GW (G0W0@r²SCAN) predicts that monoclinic MgBeMn₂Te₄ (Cm) (+3% uniaxial strain parallel to [010]) has a theoretical Eg of 3.07 eV.
HSE06+D3 gives monoclinic Sb₂STe₂ (P2/m) (-2% uniaxial strain parallel to [010]) a theoretical Eg of 0.54 eV.
In the lab, WSSe (R3m) shows an optical gap of 1.84 eV (film, 1 layer, photoluminescence band centre). HSE06+D3 predicts that trigonal WSSe (P3m1) (+0.75% biaxial strain parallel to (0001)) has a theoretical Eg of 0.98 eV.
LDA predicts that trigonal Y₂H₂FBr₃ (P3m1) has a theoretical Eg of 3.50 eV.
r²SCAN gives cubic TiNiAgAl (F4̄3m) a theoretical Eg of 0.00 eV.
HSE06 predicts that orthorhombic Nb₃Al₂Mo₃ (Immm) has a theoretical Eg of 0.00 eV.
HSE06+D3(BJ) gives triclinic ReSeTe (P1̄) a theoretical Eg of 1.14 eV.
HSE06 gives SrO2 (Pnma) (+0.8% biaxial strain in the (001) plane) a theoretical Eg of 4.38 eV.
HSE06+D3 gives triclinic C₇H₇ClO₄ (P1̄) a theoretical Eg of 3.79 eV.
rSCAN predicts that AuAgPd2In2 (P3m1) (+3% biaxial strain in the (0001) plane) has a theoretical Eg of 0.00 eV.
In experiments on unstrained SiC (33R, R3m), the band gap is 3.0 eV (4.2 K). r²SCAN gives 33R-SiC (R3m) (+2.4% biaxial strain parallel to (101̄0)) a theoretical Eg of 2.03 eV.
HSE06 predicts that TiGeO4 (Cm) has a theoretical Eg of 4.18 eV.
rVV10 predicts that rhombohedral SnSHCl (R3m) has a theoretical Eg of 0.00 eV.
As measured, BeO (P63mc) has a band gap of 10.4 eV. HSE06 predicts that BeO (P42/mnm) has a theoretical Eg of 9.18 eV.
r²SCAN gives tetragonal TiNiZn₅ (P4/mmm) a theoretical Eg of 0.00 eV.
HSE06+D3(BJ) predicts that C7H5IO2 (P21) (at 4.5 GPa) has a theoretical Eg of 2.52 eV.